Computed values

compound, symmetry, expt., functional, result
1T-TiS2, -, "linear thermal expansion coefficient 19.4 10⁻⁶/K (C6, along c, 298 K, Ti1+xS2, x near 0)", r2SCAN+rVV10, average linear thermal expansivity at T = 300 K 21.0 10⁻⁶/K; fully quasi-harmonic thermal expansion coefficient at 300 K 26.0 10⁻⁶/K; electronic component αe of the coefficient of thermal expansion -0.3 10⁻⁶/K; mean Gruneisen coefficient γ(300 K) 1.00; thermal pressure coefficient γV at 300 K 1.9 MPa/K; relative volume increase due to zero-point motion 0.75 % of volume
Cu3V2O8, "P21/c, No. 14", volume 11.40 Å³/atom (diffraction), DFT (r2SCAN), average linear thermal expansivity at T = 300 K 10.1 10⁻⁶/K; fully quasi-harmonic thermal expansion coefficient at 300 K 11.2 10⁻⁶/K; mean Gruneisen coefficient γ(300 K) 0.63; thermal pressure coefficient γV at 300 K 1.7 MPa/K; relative volume increase due to zero-point motion 0.52 % of volume; V(300 K) 11.61 A^3/atom
Ni20Ga3B6, "Fm-3m, No. 225", -, DFT (r2SCAN), average linear thermal expansivity at T = 300 K 10.1 10⁻⁶/K; average linear thermal expansion coefficient between 300 and 1000 K 11.3 10⁻⁶/K; fully quasi-harmonic thermal expansion coefficient at 300 K 10.6 10⁻⁶/K; electronic component αe of the coefficient of thermal expansion 0.1 10⁻⁶/K; mean Gruneisen coefficient γ(300 K) 1.89; thermal pressure coefficient γV at 300 K 7.0 MPa/K
L12 NbRu3, Pm-3m, -, DFT (r2SCAN), average linear thermal expansivity at T = 300 K 8.3 10⁻⁶/K; average linear thermal expansion coefficient between 300 and 1000 K 8.8 10⁻⁶/K; fully quasi-harmonic thermal expansion coefficient at 300 K 8.8 10⁻⁶/K; electronic component αe of the coefficient of thermal expansion 0.1 10⁻⁶/K; mean Gruneisen coefficient γ(300 K) 2.52; thermal pressure coefficient γV at 300 K 7.1 MPa/K
Cd5TeS4, I-4m2, -, r2SCAN+rVV10, average linear thermal expansivity at T = 300 K 3.0 10⁻⁶/K; average linear thermal expansion coefficient between 300 and 1000 K 3.5 10⁻⁶/K; fully quasi-harmonic thermal expansion coefficient at 300 K 3.1 10⁻⁶/K; mean Gruneisen coefficient γ(300 K) 0.35; thermal pressure coefficient γV at 300 K 0.51 MPa/K; relative volume increase due to zero-point motion 0.38 % of volume
InAl7N8, "Cm, No. 8", -, DFT (r2SCAN), average linear thermal expansivity at T = 300 K 3.2 10⁻⁶/K; average linear thermal expansion coefficient between 300 and 1000 K 5.0 10⁻⁶/K; fully quasi-harmonic thermal expansion coefficient at 300 K 3.3 10⁻⁶/K; mean Gruneisen coefficient γ(300 K) 0.80; thermal pressure coefficient γV at 300 K 1.9 MPa/K; relative volume increase due to zero-point motion 0.78 % of volume
TiW, Fd-3m, -, DFT (r2SCAN), average linear thermal expansivity at T = 300 K 4.6 10⁻⁶/K; average linear thermal expansion coefficient between 300 and 1000 K 4.6 10⁻⁶/K; fully quasi-harmonic thermal expansion coefficient at 300 K 4.7 10⁻⁶/K; electronic component αe of the coefficient of thermal expansion -0.2 10⁻⁶/K; mean Gruneisen coefficient γ(300 K) 1.05; thermal pressure coefficient γV at 300 K 2.6 MPa/K
InAlN2, "Pmc21, No. 26", -, DFT (r2SCAN), average linear thermal expansivity at T = 300 K 3.7 10⁻⁶/K; average linear thermal expansion coefficient between 300 and 1000 K 5.3 10⁻⁶/K; fully quasi-harmonic thermal expansion coefficient at 300 K 3.7 10⁻⁶/K; mean Gruneisen coefficient γ(300 K) 0.82; thermal pressure coefficient γV at 300 K 1.9 MPa/K; relative volume increase due to zero-point motion 0.70 % of volume
BaRu2O6, "P-31m, No. 162", -, DFT (r2SCAN), average linear thermal expansivity at T = 300 K 4.1 10⁻⁶/K; average linear thermal expansion coefficient between 300 and 1000 K 5.2 10⁻⁶/K; fully quasi-harmonic thermal expansion coefficient at 300 K 4.2 10⁻⁶/K; mean Gruneisen coefficient γ(300 K) 0.52; thermal pressure coefficient γV at 300 K 1.1 MPa/K; relative volume increase due to zero-point motion 0.49 % of volume
HfZrO4, "Cmmm, No. 65", -, DFT (r2SCAN), average linear thermal expansivity at T = 300 K 3.2 10⁻⁶/K; average linear thermal expansion coefficient between 300 and 1000 K 4.3 10⁻⁶/K; fully quasi-harmonic thermal expansion coefficient at 300 K 3.3 10⁻⁶/K; mean Gruneisen coefficient γ(300 K) 0.81; thermal pressure coefficient γV at 300 K 2.0 MPa/K; relative volume increase due to zero-point motion 0.49 % of volume
Ba4Mn3O10, Cmce, -, r2SCAN+U, average linear thermal expansivity at T = 300 K 11.3 10⁻⁶/K; average linear thermal expansion coefficient between 300 and 1000 K 12.5 10⁻⁶/K; fully quasi-harmonic thermal expansion coefficient at 300 K 12.1 10⁻⁶/K; mean Gruneisen coefficient γ(300 K) 1.54; thermal pressure coefficient γV at 300 K 3.6 MPa/K; relative volume increase due to zero-point motion 0.71 % of volume
orthorhombic ZnGeN2, Pna21, -, DFT (r2SCAN), average linear thermal expansivity at T = 300 K 4.8 10⁻⁶/K; average linear thermal expansion coefficient between 300 and 1000 K 6.3 10⁻⁶/K; fully quasi-harmonic thermal expansion coefficient at 300 K 4.9 10⁻⁶/K; mean Gruneisen coefficient γ(300 K) 1.01; thermal pressure coefficient γV at 300 K 2.6 MPa/K; relative volume increase due to zero-point motion 0.72 % of volume
V3S4, "C2/m, No. 12", -, DFT (r2SCAN), average linear thermal expansivity at T = 300 K 10.6 10⁻⁶/K; average linear thermal expansion coefficient between 300 and 1000 K 11.7 10⁻⁶/K; fully quasi-harmonic thermal expansion coefficient at 300 K 11.0 10⁻⁶/K; electronic component αe of the coefficient of thermal expansion 0.1 10⁻⁶/K; mean Gruneisen coefficient γ(300 K) 1.17; thermal pressure coefficient γV at 300 K 2.6 MPa/K
V3GeC, "Cmcm, No. 63", -, DFT (r2SCAN), average linear thermal expansivity at T = 300 K 8.6 10⁻⁶/K; fully quasi-harmonic thermal expansion coefficient at 300 K 9.2 10⁻⁶/K; electronic component αe of the coefficient of thermal expansion 0.2 10⁻⁶/K; mean Gruneisen coefficient γ(300 K) 1.80; thermal pressure coefficient γV at 300 K 5.2 MPa/K; relative volume increase due to zero-point motion 0.58 % of volume
TaW, "Fd-3m, No. 227", -, DFT (r2SCAN), average linear thermal expansivity at T = 300 K 5.5 10⁻⁶/K; average linear thermal expansion coefficient between 300 and 1000 K 5.8 10⁻⁶/K; fully quasi-harmonic thermal expansion coefficient at 300 K 5.6 10⁻⁶/K; electronic component αe of the coefficient of thermal expansion 0.1 10⁻⁶/K; mean Gruneisen coefficient γ(300 K) 1.75; thermal pressure coefficient γV at 300 K 4.2 MPa/K
15R-ZnS, -, "ZnS (phase not stated): linear thermal expansion coefficient 6.2 10⁻⁶/K (300 K), Grüneisen parameter 0.63 (298 K)", DFT (r2SCAN), average linear thermal expansivity at T = 300 K 7.2 10⁻⁶/K; average linear thermal expansion coefficient between 300 and 1000 K 8.0 10⁻⁶/K; fully quasi-harmonic thermal expansion coefficient at 300 K 7.4 10⁻⁶/K; mean Gruneisen coefficient γ(300 K) 0.87; thermal pressure coefficient γV at 300 K 1.7 MPa/K; relative volume increase due to zero-point motion 0.53 % of volume
ZrAl8C7, R-3m, -, DFT (r2SCAN), average linear thermal expansivity at T = 300 K 5.9 10⁻⁶/K; average linear thermal expansion coefficient between 300 and 1000 K 7.7 10⁻⁶/K; fully quasi-harmonic thermal expansion coefficient at 300 K 6.0 10⁻⁶/K; mean Gruneisen coefficient γ(300 K) 1.28; thermal pressure coefficient γV at 300 K 3.1 MPa/K; relative volume increase due to zero-point motion 0.85 % of volume
Hf3GeO8, "P-43m, No. 215", -, DFT (r2SCAN), average linear thermal expansivity at T = 300 K 6.1 10⁻⁶/K; average linear thermal expansion coefficient between 300 and 1000 K 7.3 10⁻⁶/K; fully quasi-harmonic thermal expansion coefficient at 300 K 6.3 10⁻⁶/K; mean Gruneisen coefficient γ(300 K) 1.57; thermal pressure coefficient γV at 300 K 4.5 MPa/K; relative volume increase due to zero-point motion 0.62 % of volume
Ta3N5, Cmcm, -, DFT (r2SCAN), average linear thermal expansivity at T = 300 K 4.1 10⁻⁶/K; average linear thermal expansion coefficient between 300 and 1000 K 5.1 10⁻⁶/K; fully quasi-harmonic thermal expansion coefficient at 300 K 4.2 10⁻⁶/K; mean Gruneisen coefficient γ(300 K) 1.33; thermal pressure coefficient γV at 300 K 3.1 MPa/K; relative volume increase due to zero-point motion 0.49 % of volume
4H-SiC, "P63mc, No. 186", linear thermal expansion coefficient 4 10⁻⁶/K (4H); SiC (phase not stated): Grüneisen parameter 0.76 (300 K), DFT (r2SCAN), average linear thermal expansivity at T = 300 K 2.5 10⁻⁶/K; average linear thermal expansion coefficient between 300 and 1000 K 4.3 10⁻⁶/K; fully quasi-harmonic thermal expansion coefficient at 300 K 2.5 10⁻⁶/K; mean Gruneisen coefficient γ(300 K) 0.77; thermal pressure coefficient γV at 300 K 1.6 MPa/K; relative volume increase due to zero-point motion 0.81 % of volume
CuAl2AsSe2, "I-4m2, No. 119", -, DFT (r2SCAN), average linear thermal expansivity at T = 300 K 7.2 10⁻⁶/K; average linear thermal expansion coefficient between 300 and 1000 K 8.0 10⁻⁶/K; fully quasi-harmonic thermal expansion coefficient at 300 K 7.5 10⁻⁶/K; mean Gruneisen coefficient γ(300 K) 0.92; thermal pressure coefficient γV at 300 K 1.6 MPa/K; relative volume increase due to zero-point motion 0.47 % of volume
Cd2TeSe, P-4m2, -, r2SCAN+rVV10, average linear thermal expansivity at T = 300 K 3.9 10⁻⁶/K; average linear thermal expansion coefficient between 300 and 1000 K 4.2 10⁻⁶/K; fully quasi-harmonic thermal expansion coefficient at 300 K 4.1 10⁻⁶/K; mean Gruneisen coefficient γ(300 K) 0.43; thermal pressure coefficient γV at 300 K 0.56 MPa/K; relative volume increase due to zero-point motion 0.28 % of volume
X2-Y2SiO5, C2/c, linear thermal expansion coefficient 8 10⁻⁶/K (approximate value), DFT (r2SCAN), average linear thermal expansivity at T = 300 K 5.5 10⁻⁶/K; average linear thermal expansion coefficient between 300 and 1000 K 6.7 10⁻⁶/K; fully quasi-harmonic thermal expansion coefficient at 300 K 5.5 10⁻⁶/K; mean Gruneisen coefficient γ(300 K) 0.73; thermal pressure coefficient γV at 300 K 1.6 MPa/K; relative volume increase due to zero-point motion 0.66 % of volume
Lu2Si2O7, C2/m, "linear thermal expansion coefficient 5.4 10⁻⁶/K (polycrystal, 295 to 1523 K, dilatometry up to 1250 °C)", DFT (r2SCAN), average linear thermal expansivity at T = 300 K 2.0 10⁻⁶/K; average linear thermal expansion coefficient between 300 and 1000 K 3.2 10⁻⁶/K; fully quasi-harmonic thermal expansion coefficient at 300 K 2.0 10⁻⁶/K; mean Gruneisen coefficient γ(300 K) 0.41; thermal pressure coefficient γV at 300 K 0.93 MPa/K; relative volume increase due to zero-point motion 0.55 % of volume